Simulation summary

BaTeO3 (space group R3m); HSE06; calculated Eg^dir 2.23 eV; vs observed: BaTeO3 (P21/m): smallest direct gap = 3.8 eV (powder, diffuse reflectance)
RbK2Au3P2 (space group R-3m); HSE06; calculated Eg^dir 1.74 eV
Sb2O3 (space group Pnma); HSE06; calculated Eg^dir 4.43 eV; crystallographic density Dx 4.85 g/cc; vs observed: Sb2O3 (orthorhombic, Pccn): optical gap = 3.3 eV; Sb2O3 (valentinite, Pccn): density = 5.8 g/cm³
BiSbIBr (space group C2/m); r2SCAN+D4; calculated Eg^dir 0.87 eV
SiC (space group P63/mmc); HSE06; calculated Eg^dir 1.85 eV; vs observed: SiC (3C, F-43m): smallest direct gap = 5.8 eV (X5v-X1c critical point transition, assigned with band calculation, reflectivity)
K2AgNbO4 (space group Amm2); HSE06; calculated Eg^dir 3.49 eV
HgSeO2F (space group P-1); HSE06; calculated Eg^dir 4.52 eV
Ba2NF (space group R-3m); HSE06; calculated Eg^dir 1.86 eV
Th2N2S (space group P-3m1); HSE06; calculated Eg^dir 2.61 eV
Ge2BrCl3 (space group Pc); HSE06; calculated Eg^dir 3.92 eV
CdIn2Te2 (space group Cmc21); HSE06; calculated Eg^dir 0.48 eV
BaSrTiSnO6 (space group Pmm2); HSE06; calculated Eg^dir 4.81 eV
CsHI2Cl2 (space group Cm); vdW-DF-cx; calculated Eg^dir 1.75 eV
SnSO4 (space group C2/c); HSE06; calculated Eg^dir 4.85 eV
Na3In(PO4)2 (space group P21/c); HSE06; calculated Eg^dir 5.64 eV
Ba3HfSb2O9 (space group P3m1); HSE06; calculated Eg^dir 3.26 eV; calculated Eg (with SOC) 2.70 eV
TlCaF3 (space group Pm-3m); HSE06; calculated Eg^dir 5.79 eV; calculated Eg (with SOC) 5.56 eV; crystallographic density Dx 5.55 g/cc; energy relative to competing phases 27 meV per atom
CuGe2N3 (space group Cmc21); HSE06; calculated Eg^dir 1.82 eV; crystallographic density Dx 6.17 g/cc; energy relative to competing phases 93 meV per atom
rhombohedral LaOF; HSE06; calculated Eg^dir 5.85 eV
beta-NaFeO2-type MgSiN2; HSE06; calculated Eg^dir 5.98 eV; vs observed: MgSiN2 (Pna21): smallest direct gap = 6.35 eV (film, optical transmittance)
NbSe2Br2 (space group C2/m); HSE06; calculated Eg^dir 1.56 eV
Li2CoO3 (space group C2/m); r2SCAN+U; calculated Eg^dir 1.62 eV
Rb2CoH5 (space group Cmcm); HSE06; calculated Eg^dir 3.46 eV
K3SbO3 (space group R3m); HSE06; calculated Eg^dir 3.31 eV